DFT results

Experimentally, MoIr (Pmma) has a volume of 14.64 Å³/atom (diffraction).
Task: estimate the HSE06 hybrid DFT result for AuCd-type MoIr.
Answer: volume 14 Å³ per atom